Calculations on In2Pd3 (#164) with DFT (r2SCAN) yield an E_form of -0.43 eV per atom.

Calculations on VRe (Imma) with SOGGA yield a DOS within ~0.2 eV of EF of 0.529 states/eV per atom and an average Fermi velocity of 5.697 10⁵ m/s.

Calculations on coesite (O2Si) (#15) (biaxially strained by -1% in the (100) plane) with non-SCC DFTB (tight binding) yield an average volume per atom of 10.9 Å3/atom. When unstrained O2Si (C2/c) is measured, the volume is 11.39 Å³/atom (diffraction).

With DFT (r2SCAN), we obtain for AuCuIn2Bi4 (P3m1) (-1% biaxial strain in the (0001) plane) an out-of-plane strain ε⊥ for the (0001) orientation of 1.250 %.